Computed values

Task: estimate the evGW0@r2SCAN result for monoclinic ordered Zn0.5Cd0.25Hg0.25S0.75Se0.25 (Pm, monoclinic) (biaxially strained by -2.4% in the (001) plane).
Answer: theoretical VBM–CBM gap 1.63 eV

Task: estimate the MS2 result for trigonal ZrPtS2Se2 (P3m1, trigonal) (in the unit cell of TiPtS2Se2).
Answer: theoretical VBM–CBM gap 0.19 eV

Q: What does PBEsol give for trigonal SrRu2O6 (P-31m, trigonal) (biaxially strained by -1.6% in the (10-10) plane) (remark: without LO-TO splitting)?
A: The highest Γ-point phonon frequency is 661 cm-1.
In the lab, unstrained SrRu2O6 (layered hexagonal, Ru honeycomb, P-31m) shows a highest zone-centre phonon of 632.5 cm⁻¹ (powder, 300 K, polarized Raman).

Task: estimate the PET-MAD-S 1.6 (machine-learned potential) result for cubic NbFeSb (niobium iron antimonide) (F-43m, cubic) (biaxially strained by -1% in the (001) plane).
Answer: strain energy E_s 4.015 meV atom⁻¹ and mean in-plane stress σ_∥ (positive = tensile) -3.720 GPa

Q: What does PET-OMat-S (machine-learned potential) give for tetragonal BaIn2Sb (P4mm, tetragonal) (remark: without LO-TO splitting)?
A: The highest Γ-point phonon frequency is 114 cm-1.

Task: estimate the PBEsol result for ReAg8 (I4/mmm).
Answer: DOS near E_F (about ±0.2 eV) 0.596 states/eV per atom, spin polarization near the Fermi level -7.75 %, G_VRH 31.56 GPa, VRH Young's modulus 87.72 GPa, elastic stiffness constant C11 181.1 GPa and elastic stiffness constant C12 89.77 GPa

Q: What does HSE06 give for tetragonal ordered Ba0.5Sr0.5MgSi (P4mm, tetragonal)?
A: The DOS near E_F (about ±0.4 eV) is 0.071 states/eV per atom.

Q: What does r2SCAN50 give for orthorhombic ordered RbAl0.25Ga0.75Si0.5Ge0.5 (Imm2, orthorhombic) (uniaxially strained by +0.8% along [001]) (remark: doubtful: the k-mesh, or the interpolation on it, may be too coarse)?
A: The theoretical direct band gap is 2.264 eV.

Task: estimate the HSE06+D3(BJ) result for trigonal Zr2PtS3Se3 (P3m1, trigonal) (remark: without LO-TO splitting).
Answer: highest Γ-point phonon frequency 351 cm-1

Task: estimate the MACE-MPA-0 (machine-learned potential) result for tetragonal CsBe4P3 (P4/mmm, tetragonal).
Answer: lowest zone-centre optic mode frequency (negative when imaginary) 72.84 cm-1

Q: What does rigid-ion Morse (force field) give for ilmenite-type zinc tin trioxide (R-3, rhombohedral)?
A: The lowest zone-centre optic mode frequency (negative when imaginary) is 128.9 cm-1.

Q: What does v2-sregTM give for orthorhombic ordered TiW0.5Mo0.5SSe3 (Pmm2, orthorhombic) (biaxially strained by +2% in the (010) plane)?
A: The DOS near E_F (about ±0.4 eV) is 0.555 states/eV per atom.

Q: What does r2SCAN+rVV10 give for rhombohedral BaSb2Te4 (R-3m, rhombohedral)?
A: The lowest zone-centre optic mode frequency (negative when imaginary) is 28.57 cm-1.

Q: What does MACE-MPA-0 (machine-learned potential) give for tetragonal Y2SiTe (I4_1/amd, tetragonal) (remark: without LO-TO splitting)?
A: The highest Γ-point phonon frequency is 288 cm-1.

Task: estimate the optB88-vdW result for monoclinic ordered LiAl0.5Ga0.5I4 (C2, monoclinic) (+1.5% [001] uniaxial strain, lateral dimensions fixed).
Answer: theoretical VBM–CBM gap 2.69 eV

Task: estimate the HISS result for tetragonal scheelite lutetium orthoniobate.
Answer: theoretical direct band gap 6.391 eV